First-principles data

* SnSiGe2 (P3m1), (11-20) surface, 8.3 Å film, hydrogen-capped: DFT (PBE) ionization energy 4.69 eV
* (101̄1)-oriented elemental silicon-XII surface, H-terminated 5.8 Å slab: DFT (LDA) ionization energy 4.79 eV
* BiSbSe₂Te (#160), free-standing 2D crystal, 1 monolayer: PBE+D3(BJ) ionization energy 5.57 eV
* InAlP2 (Cm), (010) surface, 10.0 Å film: PBE+D3(BJ) ionization energy 5.50 eV
* (110)-oriented zinc-blende aluminium arsenide surface (#216), 8.0-Å-thick slab: hybrid DFT (HSE06) ionization energy 5.86 eV [experiment: AlAs (F-43m): ionisation energy 6 eV]
* (110)-oriented zinc-blende indium monophosphide surface (#216), 6.3-Å-thick slab: DFT (PBE) ionization energy 5.22 eV [experiment: ionisation energy 5.77 eV (single crystal, (110) face, 1x1 surface)]
* (112̄0)-oriented zinc germanium dinitride surface (#160), 4.8-Å-thick slab: DFT (PBE) ionization energy 5.63 eV
* ordered InP₀.₅Sb₀.₅, (112̄0)-oriented slab, ≈9-Å-thick layer, film plane {110} in the underlying cubic frame: DFT (PBEsol) ionization energy 4.87 eV
* (112̄0)-oriented CdHgSTe surface (#156), 6.5-Å-thick slab: DFT (LDA) ionization energy 5.74 eV
* BiSb3STe5 (Cm), sheet, 2 layers: DFT (LDA) (remark: doubtful) ionization energy 4.78 eV
* Ga2TeSe (R3m), sheet, 1 layer: PBE+D3(BJ) (remark: doubtful) ionization energy 5.05 eV
* θ-Al2O3 (C2/m), (001) surface, 21.9 Å film: HSE06@PBE ionization energy 7.93 eV
* ZrSSe (P63mc), sheet, 2 layers: PBE+D3(BJ) (remark: doubtful) ionization energy 6.14 eV
* A-type Lu2O3 (P-3m1), (0001) surface, 17.2 Å film: DFT (PBEsol) ionization energy 6.46 eV
* (101̄0)-oriented wurtzite zinc telluride surface, 11.1-Å-thick slab: HSE06@PBE ionization energy 5.62 eV [experiment: ZnTe (phase not stated): ionisation energy 5.76 eV (photothreshold)]
* (110)-oriented pyrite-type zinc diselenide surface (#205), 9.0-Å-thick slab: DFT (LDA) ionization energy 5.44 eV
* (101̄0)-oriented wurtzite mercury(II) telluride surface, 4.0-Å-thick slab: DFT (PBEsol) ionization energy 5.04 eV [experiment: HgTe (F-43m): ionisation energy 5.5 eV (photoelectric threshold)]
* beta-gallium monoselenide (#194), free-standing 2D crystal, 3L: optB86b-vdW ionization energy 5.47 eV [experiment: GaSe (P-6m2): ionisation energy 5.4 eV (ultraviolet photoemission in ultrahigh vacuum)]
* Ga2Al2As3Sb (R3m), (11-20) surface, 10.4 Å film: DFT (PBE) ionization energy 4.93 eV
* Sb₄SSe₃Te₂ (#8), free-standing 2D crystal, 1 monolayer: DFT (LDA) (remark: doubtful) ionization energy 5.72 eV
* (010)-oriented bismuth selenide iodide surface (#62), 4.2-Å-thick slab: DFT (LDA) ionization energy 6.28 eV [experiment: BiSeI (Pnma): ionisation energy 6.3 eV (approximate; BiOI contamination observed on sample surface)]
* Ge₃Sb₆Se₂STe₉, free-standing 2D crystal: hybrid DFT (HSE06) (remark: doubtful) ionization energy 5.09 eV
* copper tantalum sulfide CuTaS₃ (#62), (001) slab, 11.7-Å-thick slab: AM05 ionization energy 5.43 eV
* (112̄0)-oriented ordered CdS₀.₅Se₀.₅ surface (#160), 6.3-Å-thick slab: rev-vdW-DF2 ionization energy 5.85 eV